Calculated properties

Hf5Sn2Te3Se9 (#6) was studied in r²SCAN, where its density equals 6.48 g/cm³, its energy above competing phases equals 51 meV/atom and its cohesive energy equals 4.76 eV/atom.
Within r²SCAN, BaRh3B2 (barium rhodium boride) (#191) is found to have a calculated band gap of 0.0 eV.
Within r²SCAN, Fe3RhO6 (R3) is found to have a formation energy of -1.5 eV/atom.
Within r²SCAN, Li2CrN2 (lithium chromium nitride) (#33) is found to have a calculated band gap of 0.0 eV.
Mn9Be5Si13 (manganese beryllium silicide) (#107) (double counting: fixed, kelvin: 600) was studied in PBEsol+DMFT at 600 K with a fixed double counting, where its magnetic ions' share of the states at the poorer edge of the gap by DMFT, taken as 0 if there is no gap or a wide band sets it equals 0.0 % and its mean lasting moment of the Mn atoms by DMFT equals 0.2 μB.
terbium hydroxide (#10) was studied in r²SCAN, where its formation energy equals -1.9 eV/atom.
B35 CoSn was studied in PBE, where its volume equals 17 Å³/atom.
MgW2O6 (P42/mnm) was studied in r²SCAN, where its density equals 8.28 g/cm³, its energy above competing phases equals 55 meV/atom and its cohesive energy equals 6.27 eV/atom.
Na2HgSe2 (sodium mercury selenide) (#156) was studied in r2SCAN+rVV10, where its formation energy equals -0.9 eV/atom.
Within r2SCAN+rVV10, KAu2I3 (potassium gold iodide) (#12) is found to have a density of 5.70 g/cm³ and a cohesive energy of 2.68 eV/atom.
Within r2SCAN+U, Ag2VF6 (silver vanadium fluoride) (#2) is found to have a net magnetic moment of 0.1 μB/atom.
The (111) surface of antiperovskite manganese copper nitride (#221) was studied in r²SCAN, where its surface energy equals 1.9 J/m2.
In experiments on CuGaSe2 (I-42d), the band gap is 1.6 eV. Within PBE0, chalcopyrite CuGaSe2 (I-42d) is found to have a band gap by PBE0 of 2.01 eV.
Within r²SCAN, LiMg3ScO5 (lithium magnesium scandium oxide) (#160) is found to have a formation energy of -3.0 eV/atom.
SrAu2O4 (strontium gold oxide) (#88) was studied in PBE, where its formation energy equals -1.1 eV/atom.
LiMn5O10 (lithium manganese oxide) (#8) was studied in r2SCAN+U, where its density equals 3.88 g/cm³.
Within PBE, Cr4CN3 (#187) is found to have a bulk modulus of 356 GPa.
Within LDA, NaLi2Ba3F9 (sodium lithium barium fluoride) (#194) (compare: mixture) is found to have a volume in LDA of 12.38 Å³ per atom and a formation energy in LDA of -3.689 eV per atom.
Within r²SCAN, EuAlF5 (europium aluminum fluoride) (#15) (remark: the magnetic order is undecided) is found to have a net magnetic moment of 1.0 μB/atom.
CrFe2Ge3 (chromium iron germanide) (#65) (double counting: fixed, kelvin: 600) was studied in PBEsol+DMFT at 600 K with a fixed double counting, where its magnetic ions' share of the states at the poorer edge of the gap by DMFT, taken as 0 if there is no gap or a wide band sets it equals 0.0 %.
Within HSE06, Ba2AuP (R-3m) is found to have a calculated band gap of 1.2 eV.
As measured, Na2S (Fm-3m) has a volume of 23.39 Å³/atom (diffraction). Within the RPA on the volume (on PBEsol's orbitals), Na2S (Pnma) is found to have a volume by the RPA of 21.14 Å³ per atom.
Within r²SCAN, La2MgNi2 (P4/mbm) is found to have a volume of 23 Å³/atom.
Rb2MnVCl6 (rubidium manganese vanadium chloride) (#225) was studied in PBE, where its formation energy equals -1.5 eV/atom.
Within LDA, ZrPd2Zn intermetallic (#225) (compare: structure) is found to have a calculated band gap in LDA of 0.00 eV.
NaMn2SnS6 (sodium manganese tin sulfide) (#12) was studied in r²SCAN, where its formation energy equals -0.8 eV/atom.
BaSr2WO6 (barium strontium tungsten oxide) (#146) was studied in PBE0, where its formation energy equals -2.8 eV/atom.
Within r2SCAN+rVV10, CsRbCr2Br6 (cesium rubidium chromium bromide) (#7) is found to have a volume of 31 Å³/atom.
When Ge3N4 (phase not stated) is measured, the formation enthalpy is -15.1 kcal/mol, or -0.0935 eV/atom (298 K). Within r²SCAN, Ge3N4 (C2/m) is found to have a formation energy of 0.0 eV/atom.
Within r²SCAN, CaMgZnAs2 (calcium magnesium zinc arsenide) (#10) is found to have a volume of 22 Å³/atom.
TiSiO4 (I41/amd) (no spin) was studied in PBE, where its shear modulus equals 96 GPa and its Young's modulus equals 252 GPa.
LiThTl intermetallic (#194) was studied in PBE, where its volume equals 25 Å³/atom.